Crystal, Space group, System, measured, Theory, Result
ordered AlP0.75As0.25, "R3m, #160", (0001) in-plane biaxial strain of -1%, -, PET-OMat-S (machine-learned potential), direction-averaged lattice contribution to the thermal conductivity at 300 K 46.05 W m-1 K-1; basal-plane (⊥ c) lattice thermal conductivity at T = 300 K 55.64 W m-1 K-1; average lattice thermal conductivity of the isotopically pure crystal at 300 K 46.05 W m-1 K-1
ordered MgTe0.25Se0.75, "P6_3mc, #186", -, -, PET-OMat-S (machine-learned potential), direction-averaged lattice contribution to the thermal conductivity at 300 K 8.159 W m-1 K-1; basal-plane (⊥ c) lattice thermal conductivity at T = 300 K 7.645 W m-1 K-1; κ_L along the c axis at 300 K 9.188 W m-1 K-1; average lattice thermal conductivity of the isotopically pure crystal at 300 K 8.551 W m-1 K-1
silicon(IV) selenide, "I-42d, #122", -, -, PET-MAD-S 1.6 (machine-learned potential), direction-averaged lattice contribution to the thermal conductivity at 300 K 6.551 W m-1 K-1; basal-plane (⊥ c) lattice thermal conductivity at T = 300 K 5.975 W m-1 K-1; κ_L along the c axis at 300 K 7.702 W m-1 K-1; average lattice thermal conductivity of the isotopically pure crystal at 300 K 6.875 W m-1 K-1
γ-trisilicon tetranitride, "Fd-3m, #227", "ε_[111] = +4.5%, uniaxial", "unstrained Si3N4 (P63/m): thermal conductivity 69 W/(m K) (in the basal plane, 300 K); unstrained Si3N4 (phase not stated): thermal conductivity 19 W/(m K) (300 K); unstrained Si3N4 (β, P63/m): thermal conductivity 180 W/(m K) (along c, from thermal diffusivity)", PET-OMat-S (machine-learned potential), direction-averaged lattice contribution to the thermal conductivity at 300 K 60.45 W m-1 K-1; basal-plane (⊥ c) lattice thermal conductivity at T = 300 K 63.70 W m-1 K-1; κ_L along the c axis at 300 K 53.93 W m-1 K-1; average lattice thermal conductivity of the isotopically pure crystal at 300 K 61.53 W m-1 K-1